First-principles data

At the GGA-PBE level, P substituting for O (3-fold site) in HfO2 (Pca21) (1 in 16) shows an a of 5.350 Å, a cell parameter along the b axis of 5.169 Å, a length of lattice vector c of 5.162 Å, an avg. dopant–NN distance (3 neighbors) of 2.471 Å and a volumetric strain based on volume per atom of 4.010 %.
According to PBE+D3(BJ), HfSeTe (P3m1) has an a of 3.792 Å, a length of lattice vector c of 6.363 Å, a crystal density of 8.069 g cm⁻³, an avg. NN distance rNN of 2.734 Å and a mean interlayer d-spacing of 6.363 Å.
At the GGA-PBE level, defect chalcopyrite mercury gallium sulfide shows an a of 5.645 Å and a length of lattice vector c of 10.41 Å. In the lab, it shows a = 5.496 Å (chalcopyrite type, XRD).
At the GGA-PBEsol level, Cl incorporated on the C sublattice in HfZrC2 (R-3m) (1/14 substitution) shows an a of 3.310 Å, a length of lattice vector c of 16.22 Å, an avg. dopant–NN distance (6 neighbors) of 2.520 Å and a volumetric strain based on volume per atom of 2.838 %.
According to GGA-PBE, Fe substituting for Ga in GaF3 (R-3c) (1 in 8) has an a of 5.125 Å, a length of lattice vector c of 13.41 Å, an avg. dopant–NN distance (6 neighbors) of 1.960 Å and a volumetric strain based on volume per atom of 1.387 %.
According to r²SCAN, S incorporated on the Br sublattice in Li3Cl2Br (C2/m) (1/5 substitution) has an a of 6.359 Å, a cell parameter along the b axis of 11.19 Å, a length of lattice vector c of 3.610 Å, an avg. dopant–NN distance (6 neighbors) of 2.613 Å and a volumetric strain based on volume per atom of -0.944 %.
According to GGA-PBE, TaNbCN (P3m1) has an a of 3.006 Å and a length of lattice vector c of 5.749 Å.
According to GGA-PBEsol, W incorporated on the Mo sublattice in HfMoN2 (P-6m2) (1/9 substitution) has an a of 2.972 Å, a length of lattice vector c of 5.528 Å, an avg. dopant–NN distance (6 neighbors) of 2.129 Å and a volumetric strain based on volume per atom of 0.038 %.
According to GGA-PBEsol, P incorporated on the C sublattice (next to 3 In and 1 Nb) in InNbC2 (P63mc) (1/16 substitution) has an a of 3.551 Å, a length of lattice vector c of 11.41 Å, an avg. dopant–NN distance (4 neighbors) of 2.425 Å and a volumetric strain based on volume per atom of 2.404 %.
At the GGA-PBE level, ZrGe (zirconium monogermanide) (P63/mmc) shows an a of 3.811 Å, a length of lattice vector c of 6.847 Å, a crystal density of 6.318 g cm⁻³, an avg. NN distance rNN of 2.788 Å and a shortest interatomic distance of 2.788 Å.
According to r²SCAN, theta-tantalum(III) nitride has an a of 2.941 Å and a length of lattice vector c of 2.889 Å. In the lab, it shows a = 2.934, c = 2.883 Å (powder XRD refinement).
At the GGA-PBE level, Si substituting for Al (next to 6 Al and 6 Ta) in Ta2HfAlC2 (P-6m2) (1 in 6) shows an a of 3.197 Å, a length of lattice vector c of 18.94 Å, an avg. dopant–NN distance (12 neighbors) of 2.994 Å and a volumetric strain based on volume per atom of -0.649 %.